Calculated properties

## orthorhombic Al$_{4}$NbPt$_{2}$W$_{2}$ (#21), under an applied pressure of 2 GPa
optB86b-vdW results
remark: doubtful: the average over energy may be far from the value at the Fermi level itself, and can even change the other way
density of states within about 0.2 eV of the Fermi energy: 0.696 states/eV per atom

## tetragonal CuNa$_{5}$O$_{2}$Te (#123)
MACE-MPA-0 (machine-learned potential) results
average volume per atom: 21.3 Å3/atom

## rhombohedral Cl$_{3}$CuMg (#148)
PBEsol results
average volume per atom: 21.1 Å3/atom

## Bi2RuTiO6 (R-3m)
rev-vdW-DF2 results
remark: doubtful: it includes the strain energy of another functional's geometry
formation energy from the elements: -1.65 eV/atom

## Zr4C3 (R-3m)
PBEsol results
average volume per atom: 14.5 Å3/atom

## Rh5Cu2 (Immm), -2.4% uniaxial strain along [001]
PET-OMAD-S (machine-learned potential) results
total energy per atom referenced to zero strain: 7.484 meV per atom
uniaxial stress σ (positive in tension): -8.124 GPa

## Ge4Si7C (Pm)
r2SCAN results
density of states within about 0.4 eV of the Fermi energy: 0.056 states/eV per atom

## BiGaSeO6 (P312)
DD-r2SCANH results
calculated band gap: 3.64 eV

## monoclinic K$_{2}$Te$_{5}$ (#12)
r2SCAN results
lattice parameter along the a axis: 11.23 Å
unit-cell edge length b: 9.070 Å
unit-cell parameter c: 5.818 Å
ρ: 4.475 g cm⁻³
⟨d$_{NN}$⟩: 3.068 Å
conventional-cell β: 116.2 deg

## monoclinic Hg$_{2}$Mn$_{2}$SeTe$_{3}$ (#8)
PBEsol results
remark: doubtful: it relaxed to a cell whose proportions differ from the given one's by over 8%
density of states within about 0.2 eV of the Fermi energy: 0.189 states/eV per atom
spin polarization near the Fermi level: -25.72 %
largest local magnetic moment (spin contribution): 4.207 Bohr magnetons

## orthorhombic Au$_{2}$U (#65), (001)-plane biaxial strain: +2%
SevenNet-l3i5 (machine-learned potential) results
average volume per atom: 21.0 Å3/atom
experiment: unstrained Au2U (P-3m1): volume 20.30 Å³/atom (diffraction)

## rhombohedral F$_{2}$NiPt (#166), (0001)-plane biaxial strain: +2.4%
PBEsol+DMFT results
maximum long-time d-shell magnetic moment in the paramagnetic phase: 1.928 Bohr magnetons
largest equal-time local magnetic moment of any d shell: 1.946 Bohr magnetons

## trigonal O$_{6}$Pd$_{2}$Sr (#162)
PET-OMat-S (machine-learned potential) results
bulk modulus B: 87 GPa

## monoclinic CdMg$_{2}$Te$_{4}$Zn (#8), -0.5% [001] uniaxial strain
r2SCAN results
harmonic average of the effective mass of holes over crystal directions: 0.399 m_0
total energy per atom referenced to zero strain: 0.130 meV per atom
uniaxial stress σ (positive in tension): -0.217 GPa

## tetragonal CoFeTi$_{2}$ (#123)
MACE-MPA-0 (machine-learned potential) results
formation energy from the elements: -0.41 eV/atom

## orthorhombic Cd$_{2}$MgO$_{4}$Sn (#44)
mBEEF results
calculated lowest direct bandgap: 1.661 eV

## trigonal Cl$_{6}$K$_{2}$LiTi (#164)
TASK results
magnetic moment: 0.10 μ_B/atom

## tetragonal Ag$_{2}$GeMnO$_{5}$ (#129)
PBE+U results
average volume per atom: 13.5 Å3/atom

## rhombohedral S$_{3}$SnZn (#148)
PBEsol results
C13: 12.78 GPa
C33: 24.32 GPa
C44: 4.92 GPa
Voigt-Reuss-Hill Poisson ratio ν$_{VRH}$: 0.298

## hexagonal Al$_{2}$CCd (#194), cell parameters taken from GaAl$_{2}$C
r2SCAN+D4 results
density of states within about 0.2 eV of the Fermi energy: 0.298 states/eV per atom

## hexagonal AsIn (#187)
r2SCAN results
remark: doubtful: the k-mesh, or the interpolation on it, may be too coarse
⟨d$_{NN}$⟩: 3.090 Å
lattice parameter along the a axis: 3.090 Å
unit-cell parameter c: 5.457 Å

## La4In5O13 (Pbam)
SevenNet-0 (machine-learned potential) results
formation energy from the elements: -2.39 eV/atom

## NiCr2TiO6 (R3)
r2SCAN results
C33: 328.9 GPa
C44: 115.3 GPa
largest local magnetic moment (spin contribution): 2.590 Bohr magnetons
Voigt-Reuss-Hill Poisson ratio ν$_{VRH}$: 0.297
longitudinal wave velocity of the polycrystalline aggregate: 8.364 km/s
aggregate shear-wave velocity V$_{S}$: 4.494 km/s

## tetragonal AlMnPd$_{2}$ (#139)
v2-sregTM results
magnetic moment: 1.03 μ_B/atom